Crystal & Space group & Case & Functional & Remark & Result & experimental value \\
\hline
SnGeSi(010) surface & Cm & 6.2-Å-thick slab passivated with hydrogen & revPBE+D3(BJ) & - & electron affinity 3.2 eV & - \\
Mg16In2Al3Sn3 & P1 & long dopant–dopant distance & DFT-PBE & - & electronic density of states near the Fermi level (within about 0.4 eV) 0.414 states/eV per atom; binding energy Eb of the defect pair (negative for attraction) -0.034 eV & - \\
SrCaRu2O6 & Amm2 & V_{O}⁰ defect (site 4 of 4), 30-atom supercell, referenced to the pure elements & MACE-MPA-0 (machine-learned potential) & - & formation enthalpy 3.6 eV & - \\
SnGeSi4N8 & Pm & V_{N}⁰ defect (site 6 of 8), supercell of 28 atoms & DFT-PBE & - & average displacement of first-nearest-neighbor atoms away from the defect site -0.070 angstrom; maximum host-atom displacement 0.172 angstrom & - \\
Ti2Zn5Rh & I4/mmm & - & LAK & doubtful: it includes the strain energy of another functional's geometry & mixing energy relative to TiRh3 and TiZn3 in the Pm-3m structure 1.661 meV/atom & - \\
SnO2(110) surface & I-42d & 10.3 Å thick & PBE+D3(BJ) & - & VBM depth below vacuum 7.8 eV & SnO2 (P42/mnm): ionisation energy = 8.6 eV \\
Al5InAs3P3 & P1 & - & DFT-PBE & doubtful: it includes the strain energy of another functional's geometry & E_f -0.5 eV atom⁻¹ & - \\
MoSe2 & P63/mmc & P_{Se} defect, doped with 25% phosphorus and biaxially strained by -3% in the (0001) plane & PBE+D3(BJ) & - & theoretical occupied-unoccupied gap 0.000 eV & - \\
NiTi2 & Fm-3m & - & DFT (LDA) & - & electronic density of states near the Fermi level (within about 0.4 eV) 1.635 states/eV per atom & - \\
Ga3PAsSb & P3m1 & (11-20) surface, 8.1 Å film & DFT-PBEsol & - & electron affinity 4.1 eV & - \\
Cd4SSe2Te & P3m1 & neutral S vacancy, 32-atom cell, from the pure elements & DFT-PBE & doubtful & formation enthalpy 2.5 eV & - \\
hcp Tc(10-10) surface & P63/mmc & 9.4 Å thick & DFT-PBEsol & - & surface energy σ 2.9 J m-2 & - \\
Mo2Ga5(100) surface & P4/mbm & 13.7 Å thick & DFT (LDA) & doubtful: it includes the strain energy of another functional's geometry & surface energy σ 1.8 J m-2 & - \\
YNbO4(010) surface & P2/c & 10.8 Å thick & PBE0@PBE & - & theoretical bandgap 5.9 eV & YNbO4 (C2/c): optical gap = 4.4 eV (at an unstated temperature, from Tauc plots of transmittance, on a single crystal) \\
CsPbBr3(100) surface & I4/mcm & 12.2 Å thick & DFT-PBEsol & - & surface energy σ 0.1 J m-2 & - \\
ScInO3(0001) surface & R-3 & 18.9 Å thick & DFT (LDA) & - & theoretical Eg^dir 3.047 eV & - \\
BiGaO3 & R3c & (11-20) surface, 8.3 Å film & DFT-PBEsol & - & mean nearest-neighbour distance 1.933 angstrom; distance between the top and bottom atomic planes of the slab 7.829 angstrom; shortest interatomic distance 1.801 angstrom & - \\
Cd3HgSeS3 & Pm & - & DFT-PBE & - & reciprocal of the direction-averaged inverse hole effective mass 0.192 m₀; mixing energy relative to Cd3HgSe4 and Cd3HgS4 in the Pm structure 8.254 meV/atom & - \\
NaHS & P21/m & H_{i}⁰ defect, supercell of 36 atoms & LAK & - & net magnetic moment of the simulation cell (spin only) 1 μ_B; largest local magnetic moment (spin contribution) 0.309 μ_B & - \\
ordered In0.5Ga0.5Se & P3m1 & two-dimensional (2D) nanosheet, N = 2 layers & PET-OMat-S+D3(BJ) (machine-learned potential) & - & cleaving energy 0.3 J m-2 & - \\
theta-TaN(11-20) surface & - & 5.8 Å thick & DFT-PBEsol & - & vacuum work function 4.4 eV & TaN (phase not stated): work function = 4.3 eV (film, approximate, gate metal) \\
ordered Ta0.5Nb0.5P & Pc & - & PET-OMat-S (machine-learned potential) & without LO-TO splitting & ω_max(Γ) 395 cm⁻¹ & - \\
TiVP2S6 & C2 & - & PBE+D3(BJ) & doubtful & E_f -0.7 eV atom⁻¹ & - \\
ordered AlAs0.5Sb0.5 & P-4m2 & - & HSEsol & - & theoretical Eg^dir 1.788 eV & - \\
KNaTe(001) surface & Pnma & 13.9 Å thick & HSE06@PBE & - & VBM depth below vacuum 4.0 eV & - \\
CdFeO2 & R-3m & - & MACE-MPA-0 (machine-learned potential) & doubtful: it relaxed to a cell whose proportions differ from the given one's by over 8% & GH 26.86 GPa; Young's modulus (Voigt–Reuss–Hill average) 75.90 GPa; C11 195.9 GPa; C12 140.3 GPa; C13 107.3 GPa; C33 204.6 GPa & - \\
tetragonal SrTiO3(100) surface & I4/mcm & 5.6 Å thick & DFT-r2SCAN & doubtful: it includes the strain energy of another functional's geometry & surface energy σ 1.0 J m-2 & - \\
beta-Ge3N4 & - & B_{Ge} defect, 1 out of 12 & DFT-PBE & - & lattice parameter a 8.033 angstrom; unit-cell edge length c 3.064 angstrom; average distance from the dopant site to its 4 nearest neighbors 1.623 angstrom; relative variation of the volume per atom -3.760 % & - \\
BGaAlP3 & Imm2 & - & DFT-r2SCAN & doubtful: it includes the strain energy of another functional's geometry & E_f -0.4 eV atom⁻¹ & - \\
alpha-BeSO4 & - & V_{O}⁰ defect, supercell of 30 atoms & PBE0 & - & theoretical largest energy gap near the Fermi level 8.016 eV; theoretical occupied-unoccupied gap 8.016 eV & - \\
Fe4Pt3Pd & Cmmm & Ni_{Pt} defect (next to 8 Fe, 2 Pd and 2 Pt), 16.7% Ni-doped & DFT-PBEsol & - & electronic density of states near the Fermi level (within about 0.4 eV) 0.754 states/eV per atom; spin polarization near EF -50.48 %; net magnetic moment of the simulation cell (spin only) 26.79 μ_B; largest local magnetic moment (spin contribution) 2.921 μ_B & - \\
Cd3Zn3S5Se & P3m1 & - & DFT-HSE06 & - & theoretical largest energy gap near the Fermi level 2.356 eV; theoretical occupied-unoccupied gap 2.356 eV & - \\